At the SevenNet-l3i5 (machine-learned potential) level, TaVS5 in Pm (at 0.5 GPa) shows a V/N of 20.9 Å³ per atom. At the PBE level, an atomically thin sheet of Sb₂Se₃ (antimony(III) selenide) shows a VBM depth below vacuum of 5.22 eV. According to PBEsol, GaAlNAs in P3m1 (+2% biaxial strain in the (0001) plane, other dimensions held) has a density of states within about 0.2 eV of the Fermi energy of 0.136 states/eV per atom, an E(ε) − E(0) of 8.303 meV atom⁻¹, a mean biaxial stress (tension positive) of 3.814 GPa and an average band velocity magnitude at E_F of 3.765 10⁵ m/s. According to PBE, marcasite-type ruthenium diantimonide (-2.4% biaxial strain parallel to (001)) has a first-shell Ru bond distance (max.) of 2.647 Å and a strain perpendicular to the (001) plane of 1.509 %. At the revTPSS level, gamma-silicon nitride shows a V/N of 8.3 Å³ per atom. Measurements on Si3N4 (P63/m) find a volume of 10.40 Å³/atom (295 K, diffraction). At the PBE level, ordered CdS₀.₇₅Se₀.₂₅ in P3m1 (remark: doubtful) shows an ε_s of 10.5. At the PBE level, Au in I4/mmm shows a V/N of 17.9 Å³ per atom. Experiment gives Au (Fm-3m) a volume of 16.96 Å³/atom (diffraction). According to r²SCAN, HfNiGe₂Si₂ in C2 (at 5 GPa) has a calculated band-gap energy of 0.00 eV. According to SCAN, WVC₂ in Pmm2 (shear strain of +3.6% between the [001] and [100] directions) has a density of states within about 0.2 eV of the Fermi energy of 0.726 states/eV per atom and an average band velocity magnitude at E_F of 2.959 10⁵ m/s. According to GFN1-xTB (tight binding), Si7C in P-43m (+0.8% biaxial strain in the (111) plane) has a calculated band-gap energy of 0.00 eV. At the LDA level, NbWO₄ in I4̄m2 (+0.75% axial strain in the [100] direction) shows a lattice constant c of 8.326 Å, a density of 8.735 g/cm³, a mean nearest-neighbor separation of 1.970 Å, a minimum distance from O to its nearest neighbors of 1.964 Å, a first-shell O bond distance (max.) of 2.118 Å and an average strain perpendicular to the loading direction of -0.088 %. At the PBE level, Sr2NbTiO6 in P4/mmm (-1.6% uniaxial strain along [001]) shows a lattice parameter a of 4.019 Å, a lattice constant c of 7.887 Å, a density of 5.371 g/cm³, a mean nearest-neighbor separation of 2.136 Å, a minimum distance from O to its nearest neighbors of 1.959 Å and a first-shell O bond distance (max.) of 2.009 Å. At the r²SCAN level, Hf8C5 in R-3m (-2% biaxial strain in the (0001) plane) shows a strain perpendicular to the (0001) plane of 1.095 %. According to r²SCAN, VWN₂ in Pmn2₁ (+3% biaxial strain parallel to (001)) has a density of states within about 0.2 eV of the Fermi energy of 0.616 states/eV per atom, an E(ε) − E(0) of 15.87 meV atom⁻¹ and a mean biaxial stress (tension positive) of 7.905 GPa. At the rev-vdW-DF2 level, Sn₃PtSe₈ in P3̄m1 (+1% biaxial strain parallel to (0001)) shows a strain perpendicular to the (0001) plane of -1.421 %. According to PBEsol, ordered Zr₀.₅Hf₀.₅Fe₂ in F4̄3m has a density of states within about 0.2 eV of the Fermi energy of 0.855 states/eV per atom, a spin polarization P close to the Fermi level of -14.05 % and a max. atomic spin moment m_s of 1.700 μ_B. According to LDA, WZ indium(III) arsenide has a compression modulus of 60 GPa. In the lab, InAs (zincblende, F-43m) shows a bulk modulus of 60 GPa. At the LDA level, L12 Pt₃Ni shows a second-order elastic constant C44 of 125.4 GPa, a max. atomic spin moment m_s of 0.478 μ_B, a VRH Poisson's ratio of 0.345, a longitudinal sound speed in the polycrystalline material of 4.681 km s⁻¹, a transverse wave speed c_T in a polycrystalline solid of 2.279 km s⁻¹ and a Debye temperature Θ_D from the average sound velocity of 318.1 K. According to PET-OMAD-S (machine-learned potential), ReCu in P4/mmm has a Hill-averaged shear modulus G_H of 62.48 GPa, an E_VRH of 173.4 GPa, a second-order elastic constant C11 of 404.0 GPa, a second-order elastic constant C12 of 284.3 GPa, a second-order elastic constant C13 of 168.3 GPa and a second-order elastic constant C33 of 321.3 GPa. At the CHGNet 0.3.0 (machine-learned potential) level, ordered Ga₀.₅Al₀.₅N in P3m1 ((0001) in-plane biaxial strain of +1%, no out-of-plane cell relaxation) shows an E(ε) − E(0) of 2.847 meV atom⁻¹ and a mean biaxial stress (tension positive) of 3.931 GPa. According to PBE, Ni₂GaAs in Pmn2₁ (-1% axial strain in the [010] direction) has a density of states within about 0.2 eV of the Fermi energy of 0.395 states/eV per atom, an E(ε) − E(0) of 0.500 meV atom⁻¹ and a stress along the uniaxial loading direction (positive for tension) of -1.021 GPa. According to SevenNet-0 (machine-learned potential), CrAlB3 in Cm has a V/N of 9.0 Å³ per atom. According to r²SCAN, Cu₂FeSSe₂ in P3m1 (+2% axial strain in the [112̄0] direction) has a magnetic moment per atom of 0.45 μB per atom. At the PBEsol level, Mn₂SnTiO₆ in R3 shows a V/N of 11.2 Å³ per atom. According to rev-vdW-DF2, CuMnSb in I4̄m2 (-1% biaxial strain parallel to (100)) has a max. atomic spin moment m_s of 3.850 μ_B. When unstrained CuMnSb (F-43m) is measured, the ordered moment is 3.4 μB (for Mn, 10 K, time-of-flight neutron powder diffraction refinement). At the r²SCAN level, cubic lanthanum cobalt oxide (at 5 GPa) shows a density of states within about 0.2 eV of the Fermi energy of 0.803 states/eV per atom and a spin polarization P close to the Fermi level of -80.73 %. At the PBEsol level, ScInAl2N4 in I-4 (-2% biaxial strain in the (001) plane) (remark: without LO-TO splitting) shows a highest Γ-point phonon frequency of 691 cm^-1. At the rigid-ion Morse (force field) level, TiO2 in P6222 shows a lowest zone-center optical phonon frequency (negative if imaginary) of 25.53 cm^-1. According to PBE+U, BaMn₂Ga₂O₆ in I4̄2m has a V/N of 17.9 Å³ per atom. According to MACE-MPA-0 (machine-learned potential), Cu₂ZnGeTe₄ in I4̄ (+0.8% biaxial strain parallel to (001)) has a V/N of 28.5 Å³ per atom. According to SevenNet-0 (machine-learned potential), CaMgFeH6 in F-43m (+0.75% biaxial strain in the (110) plane) (remark: without LO-TO splitting) has a highest Γ-point phonon frequency of 2008 cm^-1. At the LAK level, RhCoAl₂ in P4/mmm shows a magnetic moment per atom of 0.10 μB per atom.